Computed values

* tetragonal GdC2: rev-vdW-DF2 (remark: in its own antiferromagnetic order) total magnetic moment per atom 0.0 μ_B/atom
* Cs2CdGe3S8 (P212121), on the r2SCAN+rVV10 structure: HISS theoretical band gap 3.9 eV; vs measured: band gap 3.38 eV (orthorhombic)
* FeAl (Pm-3m): optB88-vdW cell length a 2.866 Å; vs measured: a = 2.895 Å (cubic, cP2)
* alpha-Sb2Te3: optB86b-vdW (remark: without LO-TO splitting) top zone-centre optical mode 163 cm-1; vs measured: highest zone-centre phonon 165 cm⁻¹ (rhombohedral, Raman spectroscopy)
* InNaTe2 (I4/mcm, No. 140): rev-vdW-DF2 V/N 31 Å³ per atom; vs measured: volume 31.53 Å³/atom (diffraction)
* rock-salt ScN (Fm-3m, No. 225): optB88-vdW cell length a 4.500 Å; vs measured: a = 4.502 Å (rocksalt)
* PrB6 (Pm-3m): MS2 heat of formation -0.5 eV/atom
* Co3Al2Si3O12 (Ia-3d): DFT (LDA) V/N 9 Å³ per atom; vs measured: volume 9.41 Å³/atom (diffraction)